compound & symmetry & system & method & remark & atomic volume [Å^3/atom] & experiment \\
\hline
Cu1 Lu1 Sn1 & P6$_{3}$mc, No. 186 & - & HISS+SOC & - & 20.6 & - \\
SrFeCoSi2 & I-4m2 & - & r²SCAN & - & 16.7 & - \\
Al2 Fe6 Ga3 V1 & Immm, No. 71 & - & r²SCAN & doubtful: it relaxed to a cell whose proportions differ from the given one's by over 8% & 12.7 & - \\
Ag1 Ir2 Ru3 & P3m1, No. 156 & - & r²SCAN & - & 14.3 & - \\
F2 Hf1 N2 O6 & P-3m1, No. 164 & - & HSE06+D3 & - & 11.9 & - \\
Ag1 Br3 Pb1 & Pm, No. 6 & - & PET-MAD-S 1.6 (machine-learned potential) & - & 37.0 & - \\
ordered Hg$_{0.25}$Zn$_{0.75}$S & Cm, No. 8 & - & Stillinger-Weber (force field) & - & 21.2 & - \\
Ge1 Si1 Ti1 & Cmmm, No. 65 & - & r²SCAN & - & 15.1 & - \\
L12 Fe$_{3}$Ge & - & biaxial ε$_{∥}$ = +1.6%, (001) plane & HSE06 & - & 12.9 & unstrained Fe3Ge (P63/mmc): volume 12.21 Å³/atom (diffraction) \\
LiBeP & F-43m & - & PET-OMAD-S (machine-learned potential) & - & 12.7 & LiBeP (P4/nmm): volume 13.15 Å³/atom (diffraction) \\
K2 Na2 O1 Se1 & P4mm, No. 99 & - & PET-OMat-S (machine-learned potential) & - & 23.5 & - \\
Hf2 N2 Ti1 Zr1 & Amm2, No. 38 & - & PET-MAD-S 1.6 (machine-learned potential) & - & 14.7 & - \\
As2 Nb5 P4 Ta1 & Imm2, No. 44 & biaxial ε$_{∥}$ = -3%, (001) plane & PBEsol & - & 15.6 & - \\
Pt5 Rh1 & C2/m, No. 12 & - & LDA & - & 14.5 & - \\
C1 Si5 & P2/m, No. 10 & - & r²SCAN & - & 16.5 & - \\
B2 Mg1 S3 Se1 & Cm, No. 8 & - & r²SCAN & - & 18.2 & - \\
ordered Al$_{1.5}$In$_{0.5}$S$_{3}$ & Cm, No. 8 & - & PET-OMat-S+D3(BJ) (machine-learned potential) & - & 24.7 & - \\
Ge2 Ir1 Mg4 Pd1 & P-6m2, No. 187 & - & r2SCAN-L & - & 17.5 & - \\
Mg4 Pb1 Se2 Te3 & C2/m, No. 12 & - & r²SCAN & - & 25.7 & - \\
NbPtS3Se & P3m1 & - & GFN1-xTB (tight binding) & doubtful: it relaxed to a cell whose proportions differ from the given one's by over 8% & 15.3 & - \\
Cd1 Hg2 Se3 & P3m1, No. 156 & - & r²SCAN & - & 29.3 & - \\
Al2 In1 Te3 & C2/m, No. 12 & - & HSE06+D3(BJ) & - & 30.6 & - \\
Ni3 Sb1 & P6$_{3}$/mmc, No. 194 & - & HSE06 & - & 12.5 & Ni3 Sb1 (Pmmn): volume 13.02 Å³/atom (diffraction) \\
ZrInSe & P4/nmm & - & r²SCAN & - & 21.9 & - \\
Ga1 In3 N6 Sc2 & P3m1, No. 156 & - & PET-OMat-S (machine-learned potential) & - & 12.0 & - \\
Cl1 F1 I1 La1 & R3m, No. 160 & - & PBEsol+D3(BJ) & - & 25.6 & - \\
Cs2 F6 Ga1 Rb1 & Fm-3m, No. 225 & - & TM & - & 18.9 & - \\
Ba1 Mg1 Sr1 Te3 & Cmcm, No. 63 & - & PBEsol & - & 35.4 & - \\
As4 Li6 Lu1 Y1 & C2/m, No. 12 & - & Hartree-Fock & - & 18.8 & - \\
orthorhombic Cd$_{2}$SnO$_{4}$ & - & +2.25% uniaxial deformation along [001] & PBEsol & - & 12.7 & unstrained Cd2SnO4 (Pbam): volume 12.51 Å³/atom (diffraction) \\
Al3 B1 P3 Sb1 & Amm2, No. 38 & - & PBEsol & - & 19.9 & - \\
Ga3 In1 P2 Sb2 & Amm2, No. 38 & - & LDA & - & 24.9 & - \\